PtPdSe$_2$TeS, two-dimensional structure; PBE; mixing enthalpy ΔH$_{mix}$ with respect to PtPdSe$_2$S$_2$ and PtPdSe$_2$Te$_2$ in the same 2D structure 7.662 meV atom⁻¹
Pb$_3$Ge$_2$Si [P3m1]; PBE; density of states N(E) averaged over approximately E$_F$ ± 0.2 eV 0.156 states/eV per atom
Ge$_2$SSe [Cm]; HSEsol (remark: doubtful: the step to a band edge, which was taken from another method's bands, may not hold here); theoretical bandgap 0.26 eV [measured: Ge2SSe (alloy, Pnma): band gap = 1.38 eV (polarised absorption and photoreflectance)]
SnSiO4 [Cmmm], (010) surface, 12.9 Å film; HSE06@PBE; theoretical direct gap E$_g$,dir 3.379 eV
Cu [Fm$\bar{3}$m], (110) slab, 5.0 Å film; r2SCAN+rVV10; electron work function 4.55 eV [measured: work function = 4.48 eV (fcc, single crystal, (110) face, photoemission)]
Sn3Se2S4, Al substituting for Sn (site 1 of 2) in a sheet, 1 in 12; PBE; electron work function 6.50 eV
H$_4$Pb$_2$CuO$_4$BrCl [P4mm]; SevenNet-0 (machine-learned potential); V/N 15.9 Å³/atom
Zr$_2$GeSiO$_8$ [P2/m]; CHGNet 0.3.0 (machine-learned potential) (remark: doubtful: the cell and its end members may not have kept one structure); Ge$_3$SiO$_8$–Zr$_3$SiO$_8$ mixing energy (P2/m endmembers as reference) 18.86 meV atom⁻¹